First-principles data

Au3 Ca2 Pb2 (#166)
functional: r²SCAN+rVV10
atomic volume: 23.6 Å³/atom

C3 Ga1 Nd3 (#176)
functional: r²SCAN+D4
atomic volume: 19.0 Å³/atom

Ga1 Pd2 (#62)
functional: r²SCAN
atomic volume: 14.6 Å³/atom
experiment: volume = 14.54 Å³/atom (diffraction)

Cd7 Mg8 S8 Se8 Zn1 (#8)
functional: HSEsol
atomic volume: 24.8 Å³/atom

Rh1 Sr2 Zn1 (#11)
functional: r²SCAN
atomic volume: 28.3 Å³/atom

Ca3 O7 Zr2 (#63)
functional: r²SCAN+rVV10
atomic volume: 13.5 Å³/atom

YRhSi (Pnma)
functional: r²SCAN
atomic volume: 18.0 Å³/atom

B1 C7 Zr8 (#225), nonmagnetic calculation
functional: r²SCAN
atomic volume: 13.2 Å³/atom

Co5 Ti3 (#65)
functional: r²SCAN
atomic volume: 12.6 Å³/atom

Ag2 Cd1 Ge1 Se1 Te3 (#1)
functional: r²SCAN+rVV10
atomic volume: 30.1 Å³/atom

C1 N3 Ti8 (#12)
functional: r²SCAN
atomic volume: 12.6 Å³/atom

Mn8Co (I4/mmm)
functional: r²SCAN
atomic volume: 14.1 Å³/atom